[RPBE] ZnMgSeTe (space group P3m1, #156): ΔHf = -0.74 eV atom⁻¹
[DFT-r2SCAN] NbMoSe4, sheet, -0.8% biaxial strain in its plane: electronic density of states near the Fermi level (within about 0.2 eV) = 0.616 states/eV per atom
[DFT-PBEsol] ScCu2InO4 (space group P-3m1, #164), +1% biaxial strain in the (0001) plane: strain energy = 1.632 meV per atom, half-trace of the in-plane stress tensor (compression negative) = 2.004 GPa
[DFT-PBE] Pb3ZrTi2O9 (space group Cmmm, #65), at 6 GPa: harmonic mean of the directional hole effective masses = 0.461 m0
[MACE-MPA-0 (machine-learned potential)] YLiOS (space group P3m1, #156): ΔHf = -2.34 eV atom⁻¹
[MEAM (force field)] hcp aluminum: minimum optical phonon frequency ω_min at the Γ point (imaginary modes negative) = 119.7 cm⁻¹
[DFT-PBE] zinc(II) oxide (space group F-43m, #216), +1% biaxial strain in the (111) plane (remark: without LO-TO splitting): maximum zone-center phonon frequency (no LO-TO splitting) = 354 cm⁻¹; vs measured: unstrained ZnO (P63mc): highest zone-centre phonon = 551.7 cm⁻¹ (single crystal, 10 K, inelastic neutron scattering)
[DFT-r2SCAN] B1 rubidium bromide: atomic volume = 41.5 Å^3/atom; vs measured: volume = 40.65 Å³/atom (diffraction)
[WC] sodium niobium oxide (space group R3c, #161), +0.8% biaxial strain in the (0001) plane: atomic volume = 12.1 Å^3/atom; vs measured: unstrained NaNbO3 (R3c): volume = 11.93 Å³/atom (84 K, diffraction)
[DFT-PBEsol] Ba2ZrSnO6 (space group P4/mmm, #123): density ρ = 6.746 g cm⁻³, mean nearest-neighbour distance = 2.241 Å, lattice parameter a = 5.854 Å, unit cell dimension c = 4.170 Å, ⟨dNN⟩ (Sn site, 5-fold coordination) = 2.066 Å
[optB88-vdW] NaSb (space group P4/mmm, #123), on the lattice of NaBi: electronic density of states near the Fermi level (within about 0.2 eV) = 0.430 states/eV per atom, avg. Fermi velocity vF = 9.764 10⁵ m/s
[DFT-PBEsol] TiSiC2 (space group Ima2, #46) (remark: doubtful): mean electronic dielectric constant ε∞ = 13.00
[DFT-PBE] ordered Cd0.5Hg0.5Te (space group P3m1, #156): bulk elastic modulus = 34 GPa
[DFT-r2SCAN] ordered Mg0.5Zn0.5F2 (space group Cmmm, #65), -2.25% biaxial strain in the (001) plane, other dimensions held: calculated Eg^dir = 6.071 eV
[RPBE] Ga2Cu (space group P4/mmm, #123): ΔHf = 0.02 eV atom⁻¹
[DFT (LDA)] ordered Ga2Se1.5Te1.5 (space group P2/m, #10), on the lattice of Al4Se3Te3: electronic density of states near the Fermi level (within about 0.2 eV) = 0.344 states/eV per atom
[HSEsol] zinc metatitanate (space group Pna21, #33): calculated Eg^dir = 4.452 eV; vs measured: ZnTiO3 (R-3): band gap = 3.1 eV
[DFT-PBE] HfVS4, sheet, -0.8% uniaxial strain in its plane, at right angles to a shortest lattice vector: calculated VBM–CBM gap = 0.00 eV
[PBE+D3(BJ)] indium(III) arsenide (space group P4/nmm, #129): atomic volume = 23.4 Å^3/atom; vs measured: InAs (F-43m): volume = 27.79 Å³/atom (diffraction)
[DFT-r2SCAN] Mg2CdZnO4 (space group P4/mmm, #123), at 12 GPa: calculated VBM–CBM gap = 0.98 eV
[PET-OMAD-S (machine-learned potential)] NaTl-type LiCd: ΔHf = -0.28 eV atom⁻¹
[DFT (LDA)] titanium orthosilicate (space group Cmmm, #65): conduction-band effective mass = 0.83 m0
[DFT-PBEsol] layered perovskite Li2SrTa2O7 (space group I4/mmm, #139): ΔHf = -2.89 eV atom⁻¹
[rVV10] SrCdPF (space group P4/nmm): ΔHf = -1.89 eV atom⁻¹